With DFT-PBE, we obtain for GeN4Si2 (Cc, monoclinic) (-1% (010) biaxial strain) a lattice constant a of 6.535 Å, a lattice constant b of 9.480 Å, a lattice constant c of 5.683 Å, a density of 4.255 g/cm³, a mean distance to the nearest neighbour of 1.759 Å and a shortest distance from Ge to its first shell of neighbours of 1.833 Å.

With PW91, we obtain for Ag4In7Sn (P-43m) a density of states within about 0.4 eV of the Fermi level of 0.407 states/eV per atom.

Calculations on alpha-NbPd3 (+1.2% (100) biaxial strain) with DFT-r2SCAN yield a lattice constant c of 8.125 Å, a density of 11.08 g/cm³, a mean distance to the nearest neighbour of 2.757 Å, a shortest distance from Pd to its first shell of neighbours of 2.757 Å, a longest distance from Pd to its first shell of neighbours of 2.841 Å and a strain normal to the (100) plane of -1.508 %. Experimentally, unstrained NbPd3 (I4/mmm) has a = 3.87, c = 7.96 Å (diffraction).

Calculations on fluorite-type Al2Cu (-1% (001) biaxial strain) with DFT-PBEsol yield a density of states within about 0.2 eV of the Fermi level of 0.279 states/eV per atom, a mean Fermi velocity of 11.35 10⁵ m/s and an energy relative to the unstrained cell of 1.946 meV/atom.

Calculations on As2Ga3Sb (P3m1, trigonal) with PET-MAD-S 1.6 (machine-learned potential) yield a volume of 25 Å³/atom.

With PET-OMat-S (machine-learned potential), we obtain for B1 GdN (-3% (001) biaxial strain) an energy relative to the unstrained cell of 30.93 meV/atom and a mean in-plane stress, positive in tension of -11.54 GPa.

With SevenNet-l3i5 (machine-learned potential), we obtain for Sn2ZrTiO6 (P4mm) (remark: without LO-TO splitting) a highest zone-center phonon frequency of 780 cm-1.

Calculations on ordered NiGe0.5Si0.5 (Pmn21, orthorhombic) (+2% (001) biaxial strain) with DFT-PBE yield a density of states within about 0.2 eV of the Fermi level of 0.266 states/eV per atom.

With DFT-PBEsol, we obtain for LaYS3 (P3m1) (+0.5% uniaxial strain along [11-20]) an energy relative to the unstrained cell of 0.047 meV/atom and a uniaxial stress, positive in tension of 0.132 GPa.

With DFT-PBEsol, we obtain for BaLa2Zr (P-6m2, hexagonal) a volume of 33 Å³/atom.

Calculations on CoFeMn2Ti2V2 (P4mm, tetragonal) (uniaxial [001] strain of +1%) with DFT-PBEsol yield a net magnetic moment of 0.1 μB/atom.

With DFT-PBEsol, we obtain for NiSi4Ti2V (Pm, monoclinic) (at the lattice parameters of ZrTi2NiSi4) (remark: doubtful: the average over energy may be far from the value at the Fermi level itself, and can even change the other way) a density of states within about 0.2 eV of the Fermi level of 0.652 states/eV per atom.

With MACE-MPA-0 (machine-learned potential), we obtain for HKO6P2 (R32, rhombohedral) (remark: without LO-TO splitting) a highest zone-center phonon frequency of 1088 cm-1.

Calculations on a freestanding sheet of OPb with DFT-PBE yield a lattice constant a of 4.048 Å, a mean distance to the nearest neighbour of 2.352 Å, a height between the outermost atoms of 2.396 Å, a shortest distance from O to its first shell of neighbours of 2.352 Å and a longest distance from O to its first shell of neighbours of 2.352 Å.

Calculations on SnF4 (I4/mmm) (+1.6% biaxial strain in the (001) plane) with SCAN yield a calculated band gap of 4.0 eV.

Calculations on 2H-S2Sn with PBE+D3 yield a shear modulus (Hill average) of 22.32 GPa, a Young's modulus (Hill average) of 55.42 GPa and an energy relative to the Fd-3m structure of -7.38 meV/atom.